Simulation summary

Measurements on HfSi (Pnma) find a formation enthalpy of -34 kcal/mol (298 K, listed as formation energy). PET-MAD-S 1.6 (machine-learned potential) gives HfSi (space group Cmmm, No. 65) (started as Cmmm) a formation energy per atom of -0.44 eV per atom.
Measurements on MoSSe (Janus 2H-type monolayer, P3m1) find a highest zone-centre phonon of 441 cm⁻¹ (monolayer, 298 K, Raman). GFN1-xTB (tight binding) gives 3R-MoSSe (space group R3m) (-3% biaxial strain in the (0001) plane, other dimensions held) (remark: doubtful: it relaxed to a cell whose proportions differ from the given one's by over 8%; without LO-TO splitting) an ω_max(Γ) of 377 cm⁻¹.
DFT-PBEsol predicts that HfMo2 (space group Fd-3m, No. 227) (+1% uniaxial strain along [110]) has a N(E) within ~0.2 eV of E_F of 0.520 states/eV per atom, an elastic strain energy of 1.064 meV atom⁻¹ and a uniaxial tensile stress (negative in compression) of 2.000 GPa.
DFT-PBEsol gives TaW2B6 (space group P6/mmm) a formation energy per atom of -0.31 eV per atom.
In the lab, MnF2 (P42/mnm) shows a highest zone-centre phonon of 476 cm⁻¹ (polarized Raman scattering at room temperature). DFT-PBEsol predicts that rutile MnF2 (space group P42/mnm) (remark: without LO-TO splitting) has an ω_max(Γ) of 456 cm⁻¹.
PET-OMat-S (machine-learned potential) gives IrMo2Al (space group P4/mmm, No. 123) a shear modulus (VRH average) of 100.7 GPa, an isotropic Young's modulus in the Voigt–Reuss–Hill (VRH) scheme of 263.2 GPa, an elastic stiffness c11 of 441.4 GPa, an elastic stiffness c12 of 86.40 GPa, an elastic stiffness c13 of 185.9 GPa and an elastic stiffness c33 of 261.9 GPa.
Experiment gives unstrained MgO (magnesia, Fm-3m) a band gap of 7.8 eV. GW (G0W0@PBE) gives wurtzite MgO (space group P63mc, No. 186) (-1% biaxial strain in the (10-10) plane) a calculated E_g (direct) of 5.581 eV.
PBEsol0 gives LaYSc2O6 (space group P-3m1, No. 164) a calculated E_g (direct) of 5.691 eV.